We ran DFT (r2SCAN) on orthorhombic Li$_4$CuNCl$_2$ (010) [Immm] (14.7 Å slab) and found that its average distance from each atom to its closest neighbor is 2.044 angstrom, its geometric slab thickness excluding atomic radii is 13.88 angstrom and its min. internuclear distance is 1.809 angstrom. We ran DFT (r2SCAN) on a neutral missing Pd atom in tetragonal Sr-Mg-Pd compound SrMg$_4$Pd$_2$ [P4$_2$/mnm] (28-atom simulation cell) and found that its density of states N(E) averaged over approximately E$_F$ ± 0.4 eV is 0.425 states/eV per atom. We ran hybrid DFT (HSE06) on the (100) surface of SrZn2AlSi [I4mm] (4.2 Å film) (remark: doubtful: it includes the strain energy of another functional's geometry) and found that its γ$_{surf}$ is 0.93 J/m2. Experiment gives Cu3P2O8 (P-1) an ordered moment of 0.68 μB (for Cu). When rhombohedral Cu$_3$P$_2$O$_8$ [R3] is calculated with LDA+U (remark: not the ground state), the largest local magnetic moment (spin contribution) is 0.691 Bohr magnetons. We ran DFT (LDA) on TaSi2 [P3212] and found that its density of states N(E) averaged over approximately E$_F$ ± 0.4 eV is 0.302 states/eV per atom. When BaNb4O6 [P4/mmm] is calculated with hybrid DFT (HSE06), the density of states N(E) averaged over approximately E$_F$ ± 0.4 eV is 0.163 states/eV per atom. We ran optB88-vdW on orthorhombic gold antimonide (Au$_5$Sb$_3$) [Pmm2] (remark: doubtful) and found that its density of states N(E) averaged over approximately E$_F$ ± 0.4 eV is 0.334 states/eV per atom. We ran DFT-PBEsol on a (101) slab of tetragonal gold gallium selenide (AuGaSe$_2$) [P4$_2$/m] (13.2 Å slab) and found that its ionization potential (IP) is 5.89 eV. We ran DFT (r2SCAN) on trigonal Sr-Au-In compound Sr$_2$AuIn$_6$ [P$\bar{3}$] and found that its unit cell dimension a is 6.544 angstrom and its c-axis length is 6.536 angstrom. We ran hybrid DFT (HSE06) on InAl3P2As2 [Amm2] and found that its unit cell dimension a is 4.006 angstrom, its unit cell dimension b is 8.041 angstrom, its c-axis length is 11.36 angstrom, its ρ is 3.700 g cm⁻³, its average distance from each atom to its closest neighbor is 2.428 angstrom and its average bond length from In to its 4 closest atoms is 2.549 angstrom. We ran DFT (LDA) on Rh2Cu2Zn3 [R-3m] and found that its density of states N(E) averaged over approximately E$_F$ ± 0.2 eV is 0.441 states/eV per atom. When monoclinic CdGePAs [Cc] is calculated with SevenNet-0 (machine-learned potential), the volume per atom is 24.7 A^3/atom. When a Hf-on-Yb substitution (9-fold site) in orthorhombic Yb-Ag compound Yb$_5$Ag$_3$ [Fmmm] (on 1 of 20 sublattice sites) is calculated with SOGGA11 (remark: doubtful), the density of states N(E) averaged over approximately E$_F$ ± 0.4 eV is 0.654 states/eV per atom. We ran HISS on the (11-20) surface of K5P2Rb [P3m1, no. 156] (d_slab = 14.1 Å) and found that its calculated E$_g$ (direct) is 0.525 eV. When pyrite sodium superoxide (110) (7.7 Å slab) is calculated with rVV10 (remark: doubtful: it includes the strain energy of another functional's geometry), the γ$_{surf}$ is 0.30 J/m2. We ran DFT-PBEsol on monoclinic indium gallium aluminum arsenide (InGa$_5$Al$_2$As$_8$) [C2] and found that its formation energy from the elements is -0.32 eV/atom. In experiments on CoPt (P4/mmm), the ordered moment is 1.7 μB (for Co, on a powder). We ran HISS on L10 CoPt [P4/mmm] and found that its density of states N(E) averaged over approximately E$_F$ ± 0.4 eV is 0.355 states/eV per atom, its spin polarisation in the vicinity of the Fermi level is -44.20 % and its largest local magnetic moment (spin contribution) is 2.425 Bohr magnetons. We ran hybrid DFT (HSE06) on the (001) surface of Rb2ZrCl2I4 [C2/m] (19.2 Å film) and found that its calculated E$_g$ (direct) is 2.974 eV. When tetragonal Ti-Fe-Ir compound Ti$_3$FeIr$_2$ (101) [P4/mmm] (11.2 Å slab) is calculated with TASK, the workfunction is 2.98 eV. When a free-standing 2D crystal of monoclinic uranyl metaborate (UB$_2$O$_6$) [C2/c] (1-layer) is calculated with r2SCAN+D3(BJ), the electron affinity (EA) is 5.36 eV. When a neutral missing Te atom (site 2 of 7) in monoclinic HfZr$_3$SeTe$_7$ [Pm] (24 atoms per supercell, pure elements as reference) is calculated with SCAN+rVV10 (remark: doubtful: it includes the strain energy of another functional's geometry), the defect formation enthalpy ΔH$_f$ is 3.12 eV. When a neutral interstitial O atom in cubic francium iridium fluoride (Fr$_3$IrF$_6$) [Fm$\bar{3}$m] (30-atom simulation cell) is calculated with DFT (r2SCAN), the total spin magnetic moment of the cell is 2 Bohr magnetons. When Ta2W2MoRu5 [P2/m] is calculated with mBEEF, the density of states N(E) averaged over approximately E$_F$ ± 0.4 eV is 0.620 states/eV per atom. When a sheet of VSn3SSe7 [Pm] (1 layer) is calculated with HSE06+D3(BJ) (remark: doubtful: this k-mesh is coarse for a metal), the ionization potential (IP) is 6.34 eV.